First-principles data

KNaSmNbO$_5$ (P4/nmm)
functional: HSE06
formation energy: -2.76 eV/atom

LiB$_3$O$_5$ (P2$_1$)
functional: r2SCAN
formation energy: -2.51 eV/atom
experiment: Li2B6O10 (Pna21): formation enthalpy -1113.7 kcal/mol (polycrystal, 298 K, solution calorimetry)

orthorhombic TiNiSi
functional: r2SCAN
formation energy: -0.87 eV/atom

Yb$_5$As$_2$Te (I4/mcm)
functional: PBE
formation energy: -1.05 eV/atom

tetragonal YOCl (P4/nmm)
functional: r2SCAN
formation energy: -3.42 eV/atom
experiment: formation enthalpy -1020 kJ/mol (powder, 298 K, oxide melt drop solution calorimetry)

PbPt$_2$I$_6$ (I4/mcm)
functional: r2SCAN+rVV10
formation energy: -0.27 eV/atom

GeS (Cmcm)
functional: PBE
formation energy: -0.22 eV/atom
experiment: GeS (orthorhombic, Pnma): formation enthalpy -69 kJ/mol

TlAlO$_2$ (R32)
functional: r2SCAN
formation energy: -2.32 eV/atom

BiCdS$_2$Br (C2/m)
functional: r2SCAN
formation energy: -0.71 eV/atom

LaZnNS (R3m)
functional: r2SCAN+rVV10
formation energy: -1.40 eV/atom

LiBeN (P63/mmc)
functional: PBE
formation energy: -0.83 eV/atom

AgF4 (Fdd2)
functional: r2SCAN+rVV10
formation energy: -0.92 eV/atom

GdRh$_6$SnB$_2$ (Fm-3m)
functional: r2SCAN
formation energy: -0.58 eV/atom

Co$_2$Al$_3$V$_5$O$_{20}$ (Cmcm)
functional: r2SCAN
formation energy: -2.49 eV/atom

ScMgFe3Co (R3m)
functional: r2SCAN
formation energy: -0.08 eV/atom

YPdZn$_2$ (Pmmn)
functional: r2SCAN
formation energy: -0.59 eV/atom

KAg2BS3 (P2/c)
functional: r2SCAN
formation energy: -0.60 eV/atom

SrCd$_2$Sb$_2$ (P-3m1)
functional: r2SCAN+rVV10
formation energy: -0.64 eV/atom

K2LiCrCl6 (P-3m1)
functional: r2SCAN+U
formation energy: -1.90 eV/atom

NbBr$_2$Cl$_2$ (Immm)
functional: r2SCAN+D4
formation energy: -1.35 eV/atom

Ba$_4$InSbTe$_4$ (P3m1)
functional: r2SCAN+rVV10
formation energy: -1.63 eV/atom

Gd2Nb3N5 (P63/mmc)
functional: r2SCAN
formation energy: -1.47 eV/atom

Th$_3$C$_2$N$_3$ (Cm)
functional: PBE
formation energy: -1.05 eV/atom

CaNi$_3$Mn$_4$O$_{12}$ (R3)
functional: r2SCAN
formation energy: -1.93 eV/atom